Simulation summary

Experiment gives C5H8N6O (P21/c) a volume of 10.14 Å³/atom (123 K, diffraction). When C5H8N6O (space group P21/c) is calculated with r2SCAN+rVV10, the average volume per atom is 10 Å³ per atom.
When Y2AlVO6 (space group P21/c, monoclinic) is calculated with r2SCAN+U, the largest on-site spin moment (sphere-integrated) is 1.50 μB and the stabilization energy of the best altermagnetic state over the best competing magnetic state is -0.6 meV per magnetic atom.
When Ca2YTaO6 (space group I4/m, tetragonal) is calculated with r2SCAN meta-GGA, the shortest Ta–O distance is 1.97 Å, the shortest Y–O distance is 2.17 Å and the shortest Ca–O distance is 2.49 Å.
When PuO2(NO3) (space group Imm2, orthorhombic) is calculated with r2SCAN+rVV10, the abs(m_spin) on Pu (SOC) is 2.20 μB.
When the Mössbauer signal from 119Sn nuclei in Ag12Ga3Sn (space group P4/mmm, tetragonal) is calculated with r2SCAN meta-GGA, the isomer shift at Sn nuclei (CaSnO3 or SnO2 standard) is 2.11 mm/s and the quadrupolar splitting for Sn is -0.12 mm/s.
When Rb3WO3F3 (space group R3, rhombohedral) is calculated with r2SCAN meta-GGA, the formation enthalpy is -2.7 eV/atom.
We ran r2SCAN meta-GGA on Ca5PtAg4 (space group P4/mmm, tetragonal) and found that its ratio of absorption cross-section to particle volume for a small sphere suspended in water at wavelengths of 400 to 700 nm is 44 μm²/μm³ and its ratio of absorption cross-section to particle volume for a small sphere suspended in water at wavelengths of 700 to 1350 nm is 6.8 μm²/μm³.
We ran r2SCAN meta-GGA on V12WGe3 (space group Pmmm, orthorhombic) and found that its interband ε2 at 3 eV is 20 and its interband ε2 at 5 eV is 10.
We ran r2SCAN meta-GGA on Y2Ni3Ge4 (space group Cmce, orthorhombic) and found that its mean Y Bader volume is 14.6 Å3, its mean Ni Bader volume is 13.9 Å3 and its mean Ge Bader volume is 18.4 Å3.
We ran r2SCAN meta-GGA on DyB2C2 (space group P4/mbm, tetragonal) and found that its shortest B–C distance is 1.52 Å and its shortest Dy–C distance is 2.68 Å.
When PaRuIn (space group C2/m, monoclinic) is calculated with r2SCAN meta-GGA, the abs(CQ) for In is 170 MHz and the max. NQR freq. (In) is 26.2 MHz.
When GdPaTe4 (space group Imm2, orthorhombic) is calculated with r2SCAN+rVV10, the partial DOS of Gd 5d states at EF per eV and Gd atom is 0.11, the partial DOS of Gd 4f states at EF per eV and Gd atom is 0.015, the partial DOS of Pa 6d states at EF per eV and Pa atom is 0.10, the partial DOS of Pa 5f states at EF per eV and Pa atom is 0.80, the partial DOS of Te 5s states at EF per eV and Te atom is 0.004 and the partial DOS of Te 5p states at EF per eV and Te atom is 0.057.